We ran PBE+D3(BJ) on a sheet of ordered In0.5Ga0.5Se in P-3m1 (2L) and found that its theoretical E_g (direct) is 1.127 eV.
When wurtzite GaP is calculated with LDA, the theoretical E_g (direct) is 1.273 eV. Experiment gives GaP (P63mc) a band gap of 2.19 eV (nanostructure, film, 10 K, photoluminescence excitation).
When the (11-20) surface plane of ordered Ca0.5Sr0.5F2 in R-3m (d_slab = 5.9 Å) is calculated with PBE+D3(BJ) (remark: doubtful), the theoretical E_g (direct) is 5.910 eV.
When gallium indium oxide (GaInO3) in R-3 is calculated with HSE06@PBE, the theoretical E_g (direct) is 3.506 eV. In experiments on GaInO3 (β-Ga2O3 type, C2/m), the band gap is 3.3 eV (approximate).
When the (11-20) surface plane of ordered Mg0.5Zn0.5O in P3m1 (d_slab = 9.8 Å) is calculated with HSE06@PBE, the theoretical E_g (direct) is 3.870 eV. Experiment gives Mg0.5Zn0.5O (alloy, P63mc) a band gap of 4.5 eV (film).
We ran HSE06@PBE on the (110) surface plane of tin sulfide (SnS2) in I-42d (d_slab = 10.9 Å) and found that its theoretical E_g (direct) is 2.552 eV. Experimentally, bulk SnS2 (P-3m1) has a smallest direct gap of 2.88 eV (optical measurement).
We ran PBE on the (11-20) surface of rhombohedral Al4C3 in R-3m (6.7 Å film) and found that its theoretical E_g (direct) is 1.655 eV.
We ran r2SCAN on the (11-20) surface plane of ordered Hg0.5Zn0.5S0.5Se0.5 in R3m (d_slab = 8.1 Å) and found that its theoretical E_g (direct) is 1.569 eV.